Simulation summary

| Crystal | Symmetry | System | Functional | Remark | Result | observed |
|---|---|---|---|---|---|---|
| Hf2InC MAX phase | P6_3/mmc | Sn(In), +1.5% biaxial strain in the (0001) plane (indexed on the ordered cell), 25% Sn doping | GGA-PBE | - | density of states within about 0.4 eV of the Fermi energy 0.280 states/eV per atom | - |
| β-ZrSi | Cmcm | - | PBE+SOC | - | density of states within about 0.2 eV of the Fermi energy 0.271 states/eV per atom; Fermi-surface average of vF 4.699 10⁵ m/s | - |
| Tl2O | R-3m | sheet, 4 layers | HSE06 hybrid DFT | - | calculated VBM–CBM gap 1.19 eV | - |
| zinc-blende AlAs | F-43m | (110) surface, 22.3 Å film | RPBE | - | CBM depth below vacuum 4.07 eV | AlAs (F-43m): electron affinity = 3.5 eV (approximate value) |
| CdI2-type HfS2 | - | nanosheet, 4-layer-thick film | PBE+D3(BJ) | - | valence band maximum below the vacuum level 6.30 eV | - |
| PtPb4 | P4/nbm | - | GGA-PBEsol | - | cell volume per atom 26.5 A^3/atom | volume = 26.55 Å³/atom (diffraction) |
| KYS2 | R-3m | (11-20) surface, 4.1 Å film | r2SCAN meta-GGA | doubtful: it includes the strain energy of another functional's geometry | surface energy per unit area 0.59 J/m2 | - |
| K3P | P6_3/mmc | - | PBE0@PBE | - | calculated minimum vertical band gap 1.425 eV | - |
| BiSbSeTe2 | R3m | nanosheet, 3-layer-thick film | PBE+D3(BJ) | - | mean nearest-neighbor separation 3.010 Å; distance between the outermost atomic planes 26.89 Å; mean interlayer d-spacing 9.872 Å | - |
| FeB(001) | Pnma | slab thickness = 7.9 Å | GGA-PBEsol | - | mean nearest-neighbor separation 1.905 Å; slab thickness between the outermost nuclei 6.920 Å; minimum interatomic distance 1.680 Å | - |
| GaAlSb2 | Cm | (010) surface, 8.2 Å film | WC | doubtful: it includes the strain energy of another functional's geometry | surface energy per unit area 0.54 J/m2 | - |
| InAlO3 | R32 | N substituting for O (next to 2 Al and 2 In), 1 in 24 | HSE06 hybrid DFT | doubtful | calculated largest energy gap near the Fermi level 2.360 eV | - |
| LiAg2Br3 | Cmmm | - | GGA-PBEsol | - | incompressibility 45 GPa | - |
| Hf2CN | P4/mmm | (110) surface, 6.8 Å film | GGA-PBE | doubtful: it includes the strain energy of another functional's geometry | surface energy per unit area 1.74 J/m2 | - |
| Fe2CoAu | Pmmm | - | GGA-PBE | - | unit-cell edge length a 2.748 Å; unit-cell parameter b 3.509 Å; lattice constant c 5.502 Å; density 11.51 g/cm^3; mean nearest-neighbor separation 2.482 Å; minimum interatomic distance 2.338 Å | - |
| alpha-SnO | - | nanosheet, 1 ML | DFT-LDA | - | energy of cleavage 0.57 J/m2 | - |
| HfSnS4(110) | Imma | slab thickness = 10.3 Å | HSE06@PBE | - | calculated minimum vertical band gap 1.981 eV | - |
| RhCo | P-6m2 | - | GGA-PBE | - | net magnetic moment μ 1.27 μ_B/atom | - |
| PtAgIrAu3 | P4mm | - | PET-MAD-S 1.6 (machine-learned potential) | - | incompressibility 146 GPa | - |
| InAlN2 | R3m | - | HSE06+D4 | - | calculated VBM–CBM gap 1.94 eV | Al0.5In0.5N (alloy, wurtzite, P63mc): optical gap = 2.56 eV (film, sputtered on sapphire, degenerate n-type 10^20-10^21 cm-3, Burstein-Moss shifted) |
| AlGa3Sb4 | P-43m | - | GGA-PBEsol | - | incompressibility 53 GPa | - |
| Si2N2O | Cmc2_1 | neutral Li(i), 30-atom supercell, referenced to the pure elements | SevenNet-l3i5 (machine-learned potential) | - | formation enthalpy -0.10 eV | - |
| TiVS4 | P2/m | nanosheet, 1 ML | PBE+D3(BJ) | - | mean nearest-neighbor separation 2.371 Å; distance between the outermost atomic planes 2.948 Å; unit-cell edge length a 3.253 Å; unit-cell parameter b 5.639 Å | - |
| In5AlP2As4 | Pm | neutral V(In) (site 4 of 5), calculated in a cell of 24 atoms | GGA-PBE | - | avg. 1NN radial relaxation around the defect (+ outward, − inward) -0.237 Å; greatest distance moved by any host atom 0.306 Å | - |
| Pb2P2S7(001) | C2 | slab thickness = 21.8 Å | HSE06@PBE | - | calculated minimum vertical band gap 2.948 eV | - |
| Cs2SnCl6 | I4/mmm | - | HSEsol | - | calculated VBM–CBM gap 3.96 eV | Cs2SnCl6 (vacancy-ordered double perovskite, Fm-3m): band gap = 3.9 eV |
| Ni8GeSi3 | Pm | neutral V(Ni) (site 6 of 8), calculated in a cell of 24 atoms | r2SCAN meta-GGA | - | density of states within about 0.4 eV of the Fermi energy 0.430 states/eV per atom | - |
| Sc2CuGeN4(11-20) | P-6m2 | slab thickness = 5.1 Å | GGA-PBEsol | - | E_vac − EF 4.12 eV | - |
| Sn3Ge3N8 | R3 | - | vdW-DF-cx | - | calculated largest energy gap near the Fermi level 0.715 eV; calculated HOMO-LUMO gap 0.715 eV | - |
| SrHfZn2(110) | P4/mmm | slab thickness = 9.8 Å | GGA-PBE | - | mean nearest-neighbor separation 2.902 Å; slab thickness between the outermost nuclei 8.914 Å; minimum interatomic distance 2.722 Å | - |
| In3AlP4 | Amm2 | - | DFT-LDA | - | ΔEf -0.31 eV/atom | - |
| InCu3O2(0001) | R-3m | slab thickness = 13.0 Å | GGA-PBEsol | - | CBM depth below vacuum 4.06 eV | - |